First-principles data

Crystal, Symmetry, Method, Result, measured
LaPt2Be2C, I4/mmm, DFT-PBEsol, mean atomic volume 14.5 Å3/atom, -
HfO4Rb2Sr, "I-4, No. 82", DFT-r2SCAN, calculated minimum direct band gap 3.60 eV, -
BeZnSn2Sb4, I-42m, DFT-r2SCAN, mean atomic volume 29.9 Å3/atom, -
K2GeBr6, Fm-3m, DFT-r2SCAN, magnetization M 0.00 Bohr magnetons per atom, -
AgCl4K3, "R3m, No. 160", r2SCAN with spin-orbit coupling, "r²SCAN spin-splitting energy ΔE at the VBM 0.000 meV; α_R (VBM, r2SCAN) 0.04 eV Å; spin splitting at the bottom of the conduction band with the r2SCAN meta-GGA 0.000 meV; α_R (CBM, r2SCAN) 0.04 eV Å; valley splitting energy at the top of the valence band with the r2SCAN meta-GGA 0.000 meV", -
LiNiScSn, "F-43m, No. 216", r2SCAN+rVV10, hole effective mass in the heaviest direction 0.41 mₑ; vertical energy spacing from the valence band edge to the next band below 0.83 eV; minimum CB to CB+1 separation ΔE_min around the CBM 1.43 eV; minimum VB1–VB2 splitting over states near the VBM 0.25 eV; electron Fermi surface complexity factor 12.2, -
BCaNaO3, "P2_13, No. 198", DFT-r2SCAN, mean atomic volume 14.5 Å3/atom, -
ClNbSe, "P6_3mc, No. 186", DFT-HSE06, calculated minimum direct band gap 1.95 eV, -
Ag2SeO3 (silver(I) selenite), "P31m, No. 157", rev-vdW-DF2, mean atomic volume 17.4 Å3/atom, Ag2SeO3 (P21/c): volume 14.53 Å³/atom (diffraction)
AsCaPd, "P-6m2, No. 187", DFT-r2SCAN, mass per unit volume 5.78 g cm⁻³; decomposition energy (negative if stable) -31 meV/atom; crystal binding energy relative to isolated atoms 4.08 eV atom⁻¹; total density of states (TDOS) at E_F 0.42 per eV per atom, -
BaHfO8V2, "P-3m1, No. 164", DFT-r2SCAN, mean atomic volume 16.6 Å3/atom, -
MnP, P63/mmc, DFT-r2SCAN, decomposition energy (negative if stable) -53 meV/atom; total density of states (TDOS) at E_F 0.52 per eV per atom, -
H4I3In2N, "P-42m, No. 111", DD-r2SCANH with spin-orbit coupling, DD-r2SCANH minimum direct gap minus fundamental gap 0.43 eV, -
CaIn2Zn, "I4/mcm, No. 140", "r2SCAN+rVV10, for the best-conducting or the mean polarisation", lowest plasmon excitation energy (polarization-averaged or polarized along the best-conducting direction) 11.81 eV, -
AuLi3Se2, "R-3c, No. 167", r2SCAN+rVV10, static ε_r 11.0, -
Nb5GaSn2, I4/mcm, DFT-r2SCAN, solar absorption efficiency of a flat surface 43 %; −ε′/ε″ (633 nm) 0.00; reflectivity at 633 nm 54 %; reflectance difference between polarizations at 633 nm 2 points; ratio of the two largest principal plasma energies (smaller/larger) 0.66, -
BCdFO2, "Cmc2_1, No. 36", DFT-r2SCAN, formation energy per atom -2.25 eV atom⁻¹, -
MoNa2O3S, "P2_1/m, No. 11", "r2SCAN, of the electrons alone, at long wavelengths", birefringence 0.118; optical index n 1.755, -
RbKWO4, Cmcm, DFT-r2SCAN, magnetization M 0.00 Bohr magnetons per atom, -
Ca4Ga3Si5, "P-6m2, No. 187", DFT-r2SCAN, "reflectivity at 555 nm 32 %; T_vis (daylight, 10 nm thick film) 47 %; reflectance difference between polarizations at 555 nm 11 points", -
BeLi2S4Si, "I-4, No. 82", DFT-HSE06, calculated minimum direct band gap 4.23 eV; mass per unit volume 2.10 g cm⁻³, -
BeF4In2, "P2_1/m, No. 11", DFT-r2SCAN, mass per unit volume 4.19 g cm⁻³; crystal binding energy relative to isolated atoms 4.28 eV atom⁻¹, -
GaMg3N3, "R3m, No. 160", DFT-r2SCAN, magnetization M 0.00 Bohr magnetons per atom, -
CsCu2Te8Ti2, "Cm, No. 8", r2SCAN+rVV10, mean atomic volume 30.6 Å3/atom, -
NaScS2, R-3m, r2SCAN+rVV10, mean atomic volume 19.8 Å3/atom, -
Cl4K, "I4_1/amd, No. 141", r2SCAN+rVV10, formation energy per atom -0.95 eV atom⁻¹, -
Ba2O5Zr2, "P4/mmm, No. 123", DFT-r2SCAN, formation energy per atom -3.27 eV atom⁻¹, -
VReO6, P1, r2SCANh, magnetization M 0.00 Bohr magnetons per atom, -
Sc2GeTe, R-3m, r2SCAN+rVV10, mass per unit volume 5.21 g cm⁻³; decomposition energy (negative if stable) 20 meV/atom; crystal binding energy relative to isolated atoms 4.95 eV atom⁻¹; total density of states (TDOS) at E_F 0.14 per eV per atom, -
CsHf(OH)5, Cm, DFT-r2SCAN, formation energy per atom -1.83 eV atom⁻¹, -
ThRuTe, F-43m, "r2SCAN, of the electrons alone, at long wavelengths", optical index n 4.401; birefringence 0.000, -
C3N4 (tricarbon tetranitride), "P-6m2, No. 187", "an independent-particle absorption spectrum (r2SCAN+rVV10, shifted to HSE06's gap)", birefringence at 589 nm 0.770; optical constant n at 589 nm 2.19; calculated optical absorption edge minus bandgap 0.44 eV, -